Calculated properties

* CdZnO2 [P3m1], +1.5% biaxial strain in the (0001) plane: PBE volume 15 Å3/atom
* Tl$_2$Y$_2$S$_3$O [Pm]: MS2 volume 24 Å3/atom
* CuZn [R$\bar{3}$m], +0.75% biaxial strain in the (0001) plane: PBEsol volume 12 Å3/atom [observed: unstrained CuZn (Pm-3m): volume = 12.77 Å³/atom (diffraction)]
* HfSc$_3$ [P$\bar{6}$m2]: RPBE volume 25 Å3/atom
* LiFeMn$_2$O$_6$ [R3]: PBEsol volume 9 Å3/atom
* cubic perovskite cesium cadmium fluoride [Pm$\bar{3}$m], +2.4% uniaxial strain along [001]: CHGNet 0.3.0+D3(BJ) (machine-learned potential) volume 19 Å3/atom
* Ti$_2$W$_2$Cu [Cm], +2% uniaxial strain along [010]: PBEsol volume 15 Å3/atom
* AuFeZr$_2$F$_{11}$ [C2/m]: PBE+U volume 16 Å3/atom
* rock salt lanthanum antimonide, +1.5% biaxial strain in the (001) plane: PBE volume 36 Å3/atom [observed: unstrained LaSb (Fm-3m): volume = 33.93 Å³/atom (diffraction)]
* B2 CaCd: PBEsol volume 27 Å3/atom
* BaPbZr$_2$O$_6$ [Cm]: LDA volume 14 Å3/atom
* Pb$_2$Sc$_2$Se$_5$ [P$\bar{3}$m1]: LDA volume 25 Å3/atom
* YMo$_6$S$_8$ [R$\bar{3}$]: vdW-DF2 volume 20 Å3/atom
* CsSe$_2$O$_6$ [Fd$\bar{3}$m]: r2SCAN volume 13 Å3/atom
* cubic STO: AM05 volume 12 Å3/atom [observed: volume = 11.85 Å³/atom (diffraction)]
* Bi$_2$Cr$_2$O$_7$ [Fd$\bar{3}$m]: PBE+U volume 14 Å3/atom